Mg3ZnO4 in P4/mmm by PBE => a 3.022 angstrom, lattice parameter c 8.538 angstrom, crystallographic density D$_x$ 4.308 g/cm^3, mean nearest-neighbour distance 2.124 angstrom, d$_{min}$(O–first shell) 2.107 angstrom, largest O–ligand distance in the first coordination shell 2.162 angstrom
Mo$_2$Si$_5$C$_7$ in R3m, #160, at a pressure of 4 GPa by PBEsol => a 3.072 angstrom, lattice parameter c 55.38 angstrom, crystallographic density D$_x$ 4.582 g/cm^3, mean nearest-neighbour distance 1.898 angstrom, d$_{min}$(Si–first shell) 1.874 angstrom, largest Si–ligand distance in the first coordination shell 1.901 angstrom
Sc$_3$In$_2$N$_5$ in R$\bar{3}$m, #166, (0001) biaxial strain, ε = -3% by PBEsol => a 3.137 angstrom, lattice parameter c 39.56 angstrom, crystallographic density D$_x$ 6.421 g/cm^3, mean nearest-neighbour distance 2.222 angstrom, d$_{min}$(In–first shell) 2.282 angstrom, largest In–ligand distance in the first coordination shell 2.283 angstrom
Zr$_2$CrRe$_2$B$_6$ in C2/c, #15 by PBE => a 6.637 angstrom, b-axis lattice constant 10.24 angstrom, lattice parameter c 7.175 angstrom, conventional-cell β 91.20 deg
GaAlAsSb in R3m, #160, (0001) biaxial strain, ε = +1.6% by PBE => a 4.289 angstrom, lattice parameter c 20.59 angstrom, crystallographic density D$_x$ 4.456 g/cm^3, mean nearest-neighbour distance 2.557 angstrom, d$_{min}$(Ga–first shell) 2.499 angstrom, largest Ga–ligand distance in the first coordination shell 2.651 angstrom
In$_4$GaAs$_2$Sb$_3$ in R3m, #160, (001) biaxial strain, ε = +2% by PBE => a 4.604 angstrom, lattice parameter c 54.72 angstrom, crystallographic density D$_x$ 5.176 g/cm^3, mean nearest-neighbour distance 2.744 angstrom, d$_{min}$(Sb–first shell) 2.707 angstrom, largest Sb–ligand distance in the first coordination shell 2.871 angstrom
Pt2GeSi in Pmn21, +0.75% biaxial strain in the (010) plane by PBE => a 3.682 angstrom, b-axis lattice constant 5.750 angstrom, lattice parameter c 6.128 angstrom, crystallographic density D$_x$ 12.56 g/cm^3, mean nearest-neighbour distance 2.476 angstrom, d$_{min}$(Ge–first shell) 2.517 angstrom
rock salt ZrN, at a pressure of 6 GPa by PBEsol => a 4.512 angstrom, crystallographic density D$_x$ 7.609 g/cm^3, mean nearest-neighbour distance 2.256 angstrom, d$_{min}$(Zr–first shell) 2.256 angstrom, largest Zr–ligand distance in the first coordination shell 2.256 angstrom, volume strain ε$_V$ -2.100 % [experimental value: ZrN (NaCl type, Fm-3m) at ambient pressure: density 7.349 g/cm³ (X-ray density); ZrN (fcc, Fm-3m) at ambient pressure: a = 4.577 Å]
Hf2SiN4 in I-42d, -1.2% biaxial strain in the (001) plane by PBE => a 7.172 angstrom, lattice parameter c 6.670 angstrom, crystallographic density D$_x$ 8.539 g/cm^3, mean nearest-neighbour distance 1.840 angstrom, d$_{min}$(Si–first shell) 1.749 angstrom, largest Si–ligand distance in the first coordination shell 1.749 angstrom
GeSb$_2$Se$_2$Te$_2$ in R3m, #160 by rev-vdW-DF2 => a 4.161 angstrom, lattice parameter c 39.88 angstrom, crystallographic density D$_x$ 6.074 g/cm^3, mean nearest-neighbour distance 2.879 angstrom, d$_{min}$(Te–first shell) 2.817 angstrom, largest Te–ligand distance in the first coordination shell 3.186 angstrom
CsTlTiF$_6$ in P3m1, #156, uniaxial strain ε = -2% along [11$\bar{2}$0] by PBEsol => a 6.028 angstrom, lattice parameter c 5.162 angstrom, crystallographic density D$_x$ 5.180 g/cm^3, mean nearest-neighbour distance 2.109 angstrom, d$_{min}$(Tl–first shell) 2.815 angstrom, largest Tl–ligand distance in the first coordination shell 3.077 angstrom
TmGdCo$_{12}$P$_7$ in P$\bar{6}$, #174 by PBE+U => a 9.003 angstrom, lattice parameter c 3.580 angstrom
Pt$_3$Pd$_3$GeSi$_2$ in P$\bar{6}$2m, #189, (0001) biaxial strain, ε = +3.6% by r²SCAN => a 6.680 angstrom, lattice parameter c 3.493 angstrom, crystallographic density D$_x$ 12.71 g/cm^3, mean nearest-neighbour distance 2.480 angstrom, d$_{min}$(Pd–first shell) 2.580 angstrom, largest Pd–ligand distance in the first coordination shell 2.903 angstrom
rutile-type ZrO$_2$ by PBE => a 4.903 angstrom, lattice parameter c 3.266 angstrom, crystallographic density D$_x$ 5.212 g/cm^3, mean nearest-neighbour distance 2.117 angstrom [experimental value: ZrO2 (monoclinic, P21/c): density 5.83 g/cm³]
LaAlO3 in Imma, +3.6% biaxial strain in the (001) plane by r²SCAN => a 5.548 angstrom, b-axis lattice constant 7.838 angstrom, lattice parameter c 5.279 angstrom, crystallographic density D$_x$ 6.189 g/cm^3, mean nearest-neighbour distance 2.038 angstrom, d$_{min}$(O–first shell) 1.923 angstrom [experimental value: unstrained LaAlO3 (perovskite, R-3c): density 6.532 g/cm³ (from unit-cell volume)]
InTaSe$_4$ in P$\bar{6}$m2, #187 by r²SCAN+D3(BJ) => a 3.538 angstrom, lattice parameter c 13.23 angstrom, crystallographic density D$_x$ 7.081 g/cm^3, mean nearest-neighbour distance 2.671 angstrom
DyV$_6$P$_6$ in P6/mmm, #191 by PBE => a 5.158 angstrom, lattice parameter c 7.828 angstrom
Fe$_4$Co$_3$Ni in P4/mmm, #123, uniaxial strain ε = +0.5% along [110] by PBE => a 4.032 angstrom, lattice parameter c 5.669 angstrom, crystallographic density D$_x$ 8.270 g/cm^3, mean nearest-neighbour distance 2.461 angstrom, d$_{min}$(Ni–first shell) 2.471 angstrom, largest Ni–ligand distance in the first coordination shell 2.471 angstrom
MnFeAlSb in P2$_1$, #4, uniaxial strain ε = +1.5% along [001] by PBE => a 4.852 angstrom, b-axis lattice constant 4.927 angstrom, lattice parameter c 4.986 angstrom, crystallographic density D$_x$ 7.232 g/cm^3, mean nearest-neighbour distance 2.513 angstrom, d$_{min}$(Al–first shell) 2.467 angstrom
rock salt LuS in Fm$\bar{3}$m, #225 by PBE => a 5.390 angstrom, crystallographic density D$_x$ 8.783 g/cm^3, mean nearest-neighbour distance 2.695 angstrom [experimental value: a = 5.348 Å (diffraction)]
CsKBr2 in P-3m1, +1.5% biaxial strain in the (0001) plane by PBEsol => a 4.796 angstrom, lattice parameter c 8.311 angstrom, crystallographic density D$_x$ 3.328 g/cm^3, mean nearest-neighbour distance 3.407 angstrom, d$_{min}$(K–first shell) 3.348 angstrom, largest K–ligand distance in the first coordination shell 3.348 angstrom
P4SeS5 in Cm by PBE+D3(BJ) => a 12.69 angstrom, b-axis lattice constant 3.417 angstrom, lattice parameter c 8.816 angstrom, crystallographic density D$_x$ 3.159 g/cm^3, mean nearest-neighbour distance 2.236 angstrom, conventional-cell β 92.31 deg
I-AuBr, (110) biaxial strain, ε = -1% by PBE+D3(BJ) => a 7.063 angstrom, lattice parameter c 8.981 angstrom, crystallographic density D$_x$ 8.213 g/cm^3, mean nearest-neighbour distance 2.432 angstrom, d$_{min}$(Br–first shell) 2.432 angstrom, largest Br–ligand distance in the first coordination shell 2.432 angstrom [experimental value: unstrained AuBr (I41/amd): a = 6.94, c = 9.252 Å (diffraction); unstrained AuBr (phase not stated): density 7.9 g/cm³]
SbAs7 in Pm, +1.5% biaxial strain in the (100) plane by PBE+D3(BJ) => a 6.611 angstrom, b-axis lattice constant 3.909 angstrom, lattice parameter c 7.308 angstrom, crystallographic density D$_x$ 5.999 g/cm^3, mean nearest-neighbour distance 2.554 angstrom, d$_{min}$(Sb–first shell) 2.692 angstrom